{"compound": "Sc₇Ta₂N₁₁", "space_group": "P4/mmm", "method": "r2SCAN+rVV10", "net magnetization [μB per atom]": 0.00}
{"compound": "α-TeO₂", "system": "(1 0 1)-oriented surface", "method": "r2SCAN+rVV10", "surface energy σ [J/m^2]": 0.52}
{"compound": "Ni12Zn3Si", "space_group": "Im-3m", "method": "r2SCAN meta-GGA", "V/N [Å³ per atom]": 10.9}
{"compound": "Nb₇S₂", "space_group": "I4/mmm", "method": "r2SCAN+D4", "ρ_calc [g/cm3]": 7.57, "E_hull (compound itself excluded from the hull) [meV/atom]": 42, "Fermi-level density of states [per eV per atom]": 0.85}
{"compound": "In7AlAs8", "space_group": "P3m1", "system": "(20-23) surface", "method": "r2SCAN+rVV10", "surface energy σ [J/m^2]": 0.79}
{"compound": "K₃Au", "space_group": "Pnma", "method": "r2SCAN+rVV10", "ρ_calc [g/cm3]": 2.91, "E_hull (compound itself excluded from the hull) [meV/atom]": 34, "E_coh per atom [eV/atom]": 1.76, "Fermi-level density of states [per eV per atom]": 0.33}
{"compound": "LuZnGaO4", "space_group": "P2/m", "method": "r2SCAN meta-GGA", "shear modulus μ [GPa]": 67, "Young's modulus [GPa]": 179}
{"compound": "B₄AsP₃", "space_group": "P3m1", "method": "r2SCAN+rVV10", "E_form [eV/atom]": -0.37}
{"compound": "Bi₃Zn₂Ta₃O₁₄", "space_group": "R3̄m", "method": "a hybrid's calculation of manganese's light (HSE06 ΔSCF on r2SCAN+U's structure, scaled to measurement)", "Mn²⁺ photoluminescence (PL) energy [eV]": 1.64}
{"compound": "IrZnGa₂", "space_group": "P4₂/mnm", "method": "HSE06 hybrid DFT", "ρ_calc [g/cm3]": 9.37, "E_hull (compound itself excluded from the hull) [meV/atom]": -68}
{"compound": "Li₃Ta₈Ir₈Al₃Sn₅", "space_group": "Cm", "system": "(0 0 1)-oriented surface", "method": "r2SCAN meta-GGA", "remark": "may be polar", "surface energy σ [J/m^2]": 2.35}
{"compound": "Cu₃Sc₂InO₆", "space_group": "P6₃/mcm", "system": "(112̄0)-oriented surface", "method": "r2SCAN meta-GGA", "VBM depth below vacuum [eV]": 4.98}